{"compound": "bilayer of a-Al2O3 on top of a-In3GaZn2O8", "system": "In atom (bonded to 5 O at 2.05 to 2.20 Å; 3.5 Å from the defect's centre; 6.6 Å into the amorphous In3GaZn2O8 from the interface) at an O vacancy with added 2 H (charge +4; 5.7 Å into the amorphous In3GaZn2O8 from the interface) in a stack", "method": "PBEsol ΔSCF on HSE06 geometries", "remark": "atoms' shifts narrowly missed their lab check; one small model of the interface; includes a wider rearrangement of the stack; the passivant doesn't stay bonded at the defect; the defect has rebonded away from its first site", "ΔEB(In 3d) referenced to the average line position inside the a-In3GaZn2O8 layer without the defect [eV]": 1.07, "initial-state contribution to the In 3d core-level shift relative to the mean line position inside defect-free amorphous In3GaZn2O8 [eV]": 1.08, "final-state shift ΔEFS(In 3d) vs. the mean line inside a-In3GaZn2O8 without the defect [eV]": -0.01}
{"compound": "H2O on β-Si3N4(0001) (6.0 Si-H/nm², 6.0 NH/nm²)", "system": "associative (non-dissociative) adsorption at 0.67 nm⁻²", "method": "ωB97M-V//r2SCAN+rVV10", "remark": "not checked against measurements", "E_slab+ads − E_slab − E_ads,free [eV]": -0.37}
{"compound": "surface reaction CHC_ads → CH_ads + C_ads at the Si-terminated (10-12) surface of NbSi2", "method": "r2SCAN+rVV10//rev-vdW-DF2", "remark": "the same calculation in rev-vdW-DF2 missed its lab check", "transition-state energy relative to the adsorbed reactant [eV]": 1.29}
{"compound": "clean TiN(100) slab", "system": "C atom (bonded to 2 H and 2 C) of intact adsorbed EtCOOH, θ = 0.86 nm⁻²", "method": "r2SCAN on r2SCAN+rVV10 geometries", "remark": "at best metastable, as a reacted form is lower; the hole is probably overscreened in this small cell; a charge-transfer final state, so the main line may lie higher", "Q_Bader of C (final state, incl. core-hole charge) [e]": -1.08, "increase in the adsorbate's Bader electron population with the core hole (an overestimate of the charge transfer)": 0.79}
{"compound": "free pair of neutral oxygen and manganese atoms", "system": "lowest electronic state found, head-on collision, vs. center-of-mass energy", "method": "scalar-relativistic Hartree-Fock", "remark": "not checked against measurements", "classical turning point at 3 eV [Å]": 1.363, "classical turning point at 10 eV [Å]": 1.185, "classical turning point at 30 eV [Å]": 0.973, "classical turning point at 100 eV [Å]": 0.732, "classical turning point at 300 eV [Å]": 0.553, "classical turning point at 1000 eV [Å]": 0.3728}
{"compound": "wurtzite ZnO", "system": "copper–vacancy complex (Cu_Zn–V_O), charge +2, spin 1/2, about Cs symmetry, nucleus: Zn with 4 O at 1.94 to 2.02 Å, 2.89 Å from the atom with the most spin, mean of 2 alike", "method": "HSE06", "remark": "the isotropic part lacks core polarization", "isotropic hyperfine coupling constant of ⁶⁷Zn [MHz]": -1.30, "Zn-67 anisotropic HFCC A_dip (A∥ = A_iso + 2A_dip) [MHz]": -0.17}
{"compound": "Hi⁺ bonded to O at the 180° domain boundary on the (010) plane in polar Pca2₁ Hf0.5Zr0.5O2", "system": "wall: locally Pbca with tetragonal pattern reversed and polar layers in register, cation order: alternating planes along c, charge: +1, defect position: (0.25, 0.75, 0.25) in nonpolar parent cell, site: O (CN 3), wall area per defect: 53 Å², wall motion: O crosses cation plane", "method": "HSE06 on r2SCAN+rVV10 geometries", "remark": "not checked against measurements; uncorrected for its images' field, which can attract the wall", "energy barrier for the DW to step through the point defect, easy direction of motion [eV]": 0.803, "activation energy for the domain wall to step through the defect (harder direction) [eV]": 0.862, "largest overall uphill energy for the domain wall to get past the defect, easier of the two directions [eV]": 0.948, "overall energy barrier for the domain wall to pass the defect, harder direction [eV]": 0.967}
{"compound": "MgO", "space_group": "Fm-3m", "system": "magnesium-site aluminum, charge state +1, free-carrier scattering neglected, defect concentration 1 × 10²⁰ cm⁻³", "method": "r2SCAN + T-matrix and Boltzmann transport", "remark": "this method missed its lab check on dopants that give free carriers; the defect's scattering is probably a little low", "κph at T = 200 K [W/(m·K)]": 79.6, "κph at T = 400 K [W/(m·K)]": 36.4, "κph at T = 600 K [W/(m·K)]": 23.0}
{"compound": "wurtzite GaN with 8.33% B on the cation sublattice", "system": "uniform switching path through layered-hexagonal, (0001) film, ε_biax = +3%, one quasirandom Ga44B4N48 cell", "method": "r2SCAN+rVV10", "remark": "this method missed its lab check; real films switch at far lower fields", "Ec (intrinsic, max. path slope, forward) [MV/cm]": 35.0, "intrinsic coercive field from the maximum slope of the switching path, backward [MV/cm]": 34.9}
{"compound": "free pair of neutral nitrogen and neon atoms", "system": "lowest state found, φ defined by V(r) = (Z_1Z_2e²/4πε_0r)φ(r)", "method": "scalar-relativistic r2SCAN", "remark": "not checked against measurements", "screening function φ(0.3 Å)": 0.229, "screening function φ(0.35 Å)": 0.187, "screening function φ(0.4 Å)": 0.152, "screening function φ(0.45 Å)": 0.122, "screening function φ(0.5 Å)": 0.0983, "screening function φ(0.6 Å)": 0.0639}
{"compound": "*SiCl2CH3 → *CH3 + *SiCl2 on the Si-terminated (112) facet of tetragonal-phase MoSi2", "method": "harmonic transition-state theory on r2SCAN+rVV10//rev-vdW-DF2", "remark": "the same calculation in rev-vdW-DF2 missed its lab check on barriers; only an estimate, as no saddle converged", "log10 of the forward rate coefficient in s⁻¹ at 200 °C": 1.3, "log10 of the forward rate coefficient in s⁻¹ at 300 °C": 3.2, "log10 of the forward rate coefficient in s⁻¹ at 400 °C": 4.5, "lg(k_rev/s⁻¹) at 300 °C, site-normalised, unit coverages": 1.7}
{"compound": "Ti at the coincidence interface of Mo(110) with Ti-terminated TiN(111)", "system": "one solute atom per 0.98 nm², matched at 14:13 surface cells, rotated by 0.8°, TiN strained by 0.2% and -2.7%", "method": "r2SCAN", "remark": "this method missed its lab check; an idealized interface, with no sites tried inside the TiN", "ΔW_sep per solute atom (Rice-Wang), solute on the Mo fracture surface, negative for embrittlement [eV]": -0.27, "ΔW_sep per unit area, solute staying with the Mo slab on separation [J/m²]": -0.04}
{"compound": "InGaZnO4", "space_group": "P2/m", "system": "vanadium (V, which isn't a vacancy) on Ga's site, Ga and Zn ordered in rows, charge +2, atom: Ga with 5 O at 1.87 to 2.09 Å, 3.3 Å from the defect", "method": "r2SCAN ΔSCF", "remark": "such values missed their lab check, which had only other elements", "Ga 2p core-level binding energy shift from the defect-free crystal [eV]": 0.78, "initial-state component of the gallium 2p XPS chemical shift, referenced to the defect-free host [eV]": 0.83, "final-state contribution to the Ga 2p core-level shift relative to the perfect crystal [eV]": -0.05}
{"compound": "HfO2", "space_group": "Pca21", "system": "boron interstitial, at the lowest point of the migration energy curve", "method": "PBEsol", "remark": "a rival form or path lies close; not checked against measurements", "lowest eigenvalue of the elastic dipole tensor in charge state -1, with the Fermi level at the VBM (positive for lattice expansion) [eV]": -1.4, "intermediate principal value of the elastic dipole tensor (positive = expansive) for charge state -1, Fermi level at the VBM [eV]": 10.0, "largest elastic dipole eigenvalue at charge -1, Fermi energy at the valence-band maximum (positive if the lattice expands) [eV]": 19.0}
{"compound": "product complex of the gas-phase protolysis Ru(C2H5)Cp(CO)2 + N2H4 → Ru(NH2NH)(C2H5)(CO)2 + CpH", "system": "S = 0", "method": "ωB97X-D3(BJ)", "entropy difference ΔS vs. free reactants (298 K, 1 bar) [J/(mol K)]": -169.0, "net charge of the first reactant fragment from Hirshfeld population analysis [e]": 0.01}
{"compound": "bare CoSi2(111), ending in a Si-Co-Si trilayer", "system": "surface Co atom (bonded to 7 Si, and to Si of the adsorbate; 0.5 Å below the adsorbate-free surface's top heavy atom) beside reacted SiH2Cl2 (split into ClH2Si (on Co and Si) and Cl (on Co and Si)), coverage 0.91 per nm²", "method": "RPBE ΔSCF on r2SCAN+rVV10 geometries", "remark": "its lab check passed, but had no case like this; other products may be lower", "Co 2p3/2 chemical shift referenced to the substrate's own Co 2p3/2 line [eV]": 0.31}
{"compound": "wurtzite AlN with Sc on 50% of the cation sites", "system": "(0001) film at -2% biaxial strain, one quasi-random Al24Sc24N48 cell", "method": "r2SCAN+rVV10", "mean Born effective charge of Al, ⊥ c [e]": 2.69, "mean transverse (Born) effective charge Z*T of Al for displacement and polarization along c [e]": 2.81, "mean Born effective charge of Sc, ⊥ c [e]": 3.04, "mean transverse (Born) effective charge Z*T of Sc for displacement and polarization along c [e]": 3.23, "mean Born effective charge of N, ⊥ c [e]": -2.86, "mean transverse (Born) effective charge Z*T of N for displacement and polarization along c [e]": -3.02}
{"compound": "amorphous Al2O3 with 7.2 F per nm²", "system": "full inhibitor layer of (dimethylamino)trimethylsilane (bound by SiMe3(NMe2) → SiMe3(NMe2)*), 1.11 nm² cell, 0.9 molecules per nm²", "method": "r2SCAN+rVV10", "remark": "one more molecule would fit; one patch of a glass that a learned potential made; the slab has a lower form", "absolute energy of the slab's highest occupied level (vs. vacuum) [eV]": -7.12, "energy of the slab's lowest empty electronic level with the vacuum level at zero [eV]": -2.51}
{"compound": "SiCH2CHCH2* → CH2CHCH2* + Si* on the Co/Si-terminated CoSi(100) surface", "method": "harmonic transition-state theory on RPBE//rev-vdW-DF2", "log10 of the forward rate coefficient in s⁻¹ at 200 °C": 3.5, "log10 of the forward rate coefficient in s⁻¹ at 300 °C": 5.0, "log10 of the forward rate coefficient in s⁻¹ at 400 °C": 6.1, "lg(k_rev/s⁻¹) at 300 °C, site-normalised, unit coverages": 5.2}
{"compound": "substrate-free ZrO2 film 2 cation layers thick, cut parallel to the (110) plane of the tetragonal P42/nmc crystal", "system": "indexed in a 3.6 × 3.6 × 5.2 Å basis, double-sided H2O adsorption, 2 per side per 26 Å² cell", "method": "r2SCAN+rVV10", "remark": "not checked against measurements", "average cation Bader charge in cation layer 1 from the surface (averaged over both surfaces) [e]": 2.71}
{"compound": "wurtzite GaN with 8.33% Yb on the cation sublattice", "system": "stress-free, single Ga44Yb4N48 special quasirandom structure, collective polarization reversal through the hexagonal-BN-like intermediate", "method": "HSE06 on r2SCAN+rVV10 geometries", "remark": "4f levels left out", "theoretical bandgap (at the transition state) [eV]": 2.60}
{"compound": "tetragonal GeO2", "system": "oxygen-site fluorine, direction-averaged, q = +1, n_def = 1e20 cm⁻³, carrier-phonon scattering not included", "method": "r2SCAN + T-matrix and Boltzmann transport", "remark": "this method missed its lab check on dopants that give free carriers", "lattice thermal conductivity at 300 K with defect scattering from the mass difference only [W/(m·K)]": 53.4}
{"compound": "amorphous oxide with a metal composition of In:Ga:Zn = 4:1:1", "system": "O atom (bonded to 2 In, 1 Ga and 1 Zn; to 2 In and 1 Ga without the defect; 2.80 Å from the defect) at interstitial H (charge -1; as H on metal; nearest metals Zn at 1.8 Å, In at 1.8 Å, In at 2.8 Å, Ga at 2.9 Å and In at 3.0 Å)", "method": "HSE06 on r2SCAN geometries", "remark": "such values missed their lab check; a learned potential made the glass; usually not the lowest form at this charge", "¹⁷O quadrupole coupling C_Q (eQV_zz/h) [MHz]": -4.05}
{"compound": "D0a NbNi3", "system": "structure optimized with r2SCAN, axes chosen so that b > c > a", "method": "r2SCAN", "⟨vF⟩ [×10⁵ m/s]": 3.33}
{"compound": "single Nb atom on freestanding pristine monolayer 1T-TiS2", "method": "HSE06+rVV10 on r2SCAN+rVV10 geometries", "remark": "the same calculation in r2SCAN+rVV10 missed its lab check", "saddle-point energy for passing through, measured from the free-atom limit [eV]": -4.44}
{"compound": "reaction N2H4* + O* → NH2NH* + OH* on the Ru(0001) surface", "method": "harmonic transition-state theory on r2SCAN+rVV10//rev-vdW-DF2", "remark": "the same calculation in rev-vdW-DF2 missed its lab check on barriers", "lg(kf/s⁻¹) at 200 °C, site-normalised, unit coverages": 7.0, "lg(kf/s⁻¹) at 300 °C, site-normalised, unit coverages": 8.0, "lg(kf/s⁻¹) at 400 °C, site-normalised, unit coverages": 8.7, "lg(k_rev/s⁻¹) at 300 °C, site-normalised, unit coverages": 7.7}
{"compound": "Al5Mo", "space_group": "R-3c", "system": "aluminum on the molybdenum site", "method": "r2SCAN + dilute-defect thermodynamics", "remark": "not checked against measurements", "Arrhenius formation energy at 300 °C at exact stoichiometry [eV]": 0.93, "apparent defect formation energy at 300 °C, 0.2 at.% excess Al [eV]": 0.00, "apparent defect formation energy at 300 °C, 0.2 at.% excess Mo [eV]": 3.32}
{"compound": "polar orthorhombic (Pca21) Hf0.5Zr0.5O2 with Sc on 6.25% of the cation sites and compensating vacancies on 1.56% of the O sites", "system": "(001) film at +2% biaxial strain, one quasi-random Hf15Zr15Sc2O63 cell, single domain, axis 1 the long one and 3 along the polarization as counted from fluorite", "method": "LDA", "remark": "not checked against measurements", "piezoelectric stress constant e33 [C m⁻²]": -1.97, "piezoelectric stress constant e31 [C m⁻²]": -1.94, "piezoelectric stress constant e32 [C m⁻²]": -1.59, "piezoelectric stress constant e15 [C m⁻²]": -0.38, "piezoelectric stress constant e24 [C m⁻²]": 0.57}
{"compound": "gaseous MnF2", "system": "name: manganese difluoride", "method": "ωB97M-V//ωB97X-D3(BJ)", "remark": "not checked against measurements", "vertical IP [eV]": 11.60, "adiabatic ionization energy [eV]": 11.13, "VEA [eV]": 1.21, "adiabatic EA [eV]": 1.24, "VDE (anion) [eV]": 1.28}
{"compound": "Ni2NbSn", "space_group": "Fm-3m", "method": "r2SCAN", "remark": "the lattice has imaginary phonons at 295 K in one or more functionals", "lattice parameter a [Å]": 6.149, "measured": "a = 6.179 Å (diffraction)"}
{"compound": "an isolated pair of neutral Na and Tc atoms", "system": "lowest electronic state found, spin-unrestricted", "method": "scalar-relativistic r2SCAN", "Nα − Nβ at R = 0.2 Å": 4, "Nα − Nβ at R = 0.25 Å": 0.00, "Nα − Nβ at R = 0.3 Å": 0.00, "Nα − Nβ at R = 0.35 Å": 0.00, "Nα − Nβ at R = 0.4 Å": 0.00, "Nα − Nβ at R = 0.45 Å": 2}
{"compound": "amorphous oxide with a metal composition of In:Ga:Zn = 2:3:1", "system": "O atom (bonded to 1 In and 2 Ga; 2.62 Å from the defect) at interstitial H (charge -1; as a hydroxyl; nearest metals Zn at 2.5 Å, Ga at 2.6 Å, In at 2.8 Å, In at 2.9 Å and In at 3.0 Å)", "method": "HSE06 on r2SCAN geometries", "remark": "such values missed their lab check; a learned potential made the glass; metals trap two of the electrons, and in HSE06 such forms are almost never as stable as charge +1; includes a lasting rearrangement of the glass", "¹⁷O quadrupole coupling C_Q (eQV_zz/h) [MHz]": 5.07}